Calculated properties

According to DFT-r2SCAN, Te2MoO9 [P4/mmm] has a density of states within about 0.4 eV of the Fermi energy of 0.124 states/eV per atom. At the rev-vdW-DF2 level, InB7N8 [Amm2] shows a calculated minimum vertical band gap of 0.925 eV. According to DFT-r2SCAN, B2 NiAl [Pm-3m] has a C44 of 134.8 GPa, a Voigt-Reuss-Hill Poisson ratio ν_VRH of 0.294, a longitudinal sound speed in the polycrystalline material of 6.888 km/s, a transverse sound velocity v_t of the polycrystalline aggregate of 3.721 km/s and a θ_D^el of 544.1 K. Experiment gives it a C44 of 116.8 GPa (single crystal) and a Poisson's ratio of 0.313 (polycrystal, 295 K). According to DFT-PBEsol, TiC [P63mc] has a density ρ of 4.314 g cm⁻³, a mean NN distance of 2.024 angstrom, a unit cell dimension a of 3.528 angstrom, a lattice constant c of 8.553 angstrom and an avg. NN distance at the Ti site (4 neighbors) of 2.068 angstrom. As measured, TiC (fcc, Fm-3m) has a density of 4.93 g/cm³. According to DFT-PBE, ScTi4TaGa8 [C2/m] has a calculated bandgap energy of 0.00 eV. According to DFT-PBEsol, B12PbGe [P4/mmm] (remark: doubtful) has a CBM effective mass of 0.28 m_e. At the DFT-r2SCAN level, ordered Sn0.1Ge0.9 [Imm2] shows a unit cell dimension a of 4.077 angstrom, a b lattice parameter of 20.39 angstrom, a lattice constant c of 5.764 angstrom, a density ρ of 5.353 g cm⁻³ and a mean NN distance of 2.473 angstrom. At the DFT-PBEsol level, BaSc2SnO6 [R32] (pressurized to 16 GPa) shows a unit cell dimension a of 5.535 angstrom, a lattice constant c of 13.54 angstrom, a density ρ of 6.128 g cm⁻³, a mean NN distance of 2.017 angstrom, a smallest first-neighbour distance of oxygen of 1.965 angstrom and a largest O–ligand distance in the first coordination shell of 2.127 angstrom. According to PBEsol+D3(BJ), anatase TiO2 (ε_biax = -2% in the (001) plane) has a strain energy of 8.065 meV/atom and a ⟨σ_∥⟩ (tension positive) of -5.631 GPa. At the DFT-PBE level, CsBi [P21/c] ([001]–[010] shear strain: +4.5%) (remark: doubtful: the cell may not be fully relaxed) shows a hole effective mass (harmonic mean over directions) of 0.516 m_e. At the MACE-MPA-0 (machine-learned potential) level, TaCr4CN4 [P3m1] shows an E_f of -0.41 eV per atom. At the PET-MAD-S 1.6 (machine-learned potential) level, RbCdGeAs2 [P-1] (-2.4% [100] uniaxial strain) shows a strain energy of 1.576 meV/atom and an axial stress under uniaxial loading (tensile positive) of -0.760 GPa. According to DFT (LDA), SnGeSeTe [R3m] (remark: without LO-TO splitting) has a maximum zone-center phonon frequency (no LO-TO splitting) of 173 cm^-1. At the SevenNet-l3i5 (machine-learned potential) level, BaCaTi2O6 [Amm2] shows a V/N of 12.7 A^3/atom. At the DFT-PBE level, tetragonal PbTiO3 (ε_biax = +2.4% in the (001) plane) shows a calculated bandgap energy of 1.70 eV. At the revTPSS level, In2SbBr [P-6m2] (at 1.5 GPa) shows a density of states within about 0.2 eV of the Fermi energy of 0.317 states/eV per atom. According to RPBE, Ru2CoPdSi8 [R3m] (pressurized to 6 GPa) has a density of states within about 0.4 eV of the Fermi energy of 0.345 states/eV per atom. At the DFT (LDA) level, Hf2S2SeTe [P3m1] (ε_biax = +2.4% in the (0001) plane) (remark: doubtful) shows a density of states within about 0.2 eV of the Fermi energy of 0.360 states/eV per atom. According to DFT-HSE06, ordered Mg0.25Zn0.75O [P-43m] (+1.5% [001] uniaxial strain) has a calculated bandgap energy of 2.90 eV. In the lab, Mg0.25Zn0.75O (alloy, wurtzite, P63mc) shows a band gap of 3.8 eV (film, 300 K, optical absorption). At the DFT-PBE level, ScZnTlC2 [P-4m2] (at 10 GPa) shows a change in cell volume of -12.37 %. At the HSE06@PBE level, ordered Sn0.5Si0.5O2 [C2] (pressurized to 12 GPa) shows a calculated bandgap energy of 3.69 eV. At the DFT-PBEsol level, costibite CoSbS [Pmn21] (ε_biax = -2% in the (100) plane) shows a largest Sb–ligand distance in the first coordination shell of 2.524 angstrom and a lattice strain perpendicular to the (100) planes of 1.551 %. According to revPBE, AuCuPtSn [F-43m] has a V/N of 17.3 A^3/atom. At the MACE-MPA-0 (machine-learned potential) level, MgLiP [Pnma] shows a lowest optical phonon frequency at Γ (imaginary shown as negative) of 107.4 cm^-1. According to RPBE, Fe2Co4PbSi [R-3m] (ε_biax = +0.5% in the (0001) plane) has a density of states within about 0.2 eV of the Fermi energy of 0.656 states/eV per atom, a spin polarisation of the electronic states near the Fermi level of -32.71 % and a largest local spin magnetic moment μ_spin of 2.776 μ_B. According to DFT-HSE06, Al2GeSiO7 [Cm] has a calculated minimum vertical band gap of 5.713 eV. At the LAK level, AlN (ε_biax = +0.75% in the (0001) plane) shows a strain energy of 1.760 meV/atom and a ⟨σ_∥⟩ (tension positive) of 3.651 GPa. According to DFT-PBEsol, BeZnSe2 [I-42d] has a calculated bandgap energy of 2.27 eV. At the DFT (LDA) level, ordered Sn0.5Ge0.5O2 [Cmmm] (+1.5% [001] uniaxial strain) shows a calculated minimum vertical band gap of 0.818 eV. According to SevenNet-0 (machine-learned potential), Ba2MnCoO6 [P4/mmm] has a C44 of 72.50 GPa, a Voigt-Reuss-Hill Poisson ratio ν_VRH of 0.301, a longitudinal sound speed in the polycrystalline material of 5.430 km/s, a transverse sound velocity v_t of the polycrystalline aggregate of 2.897 km/s and a θ_D^el of 411.5 K. According to DFT-PBEsol, PbPdCo2O4 [P2/m] has an E_f of -0.96 eV per atom. At the revPBE+D3 level, SbAlP2 [R3m] (remark: doubtful: it includes the strain energy of another functional's geometry) shows an E_f of -0.08 eV per atom.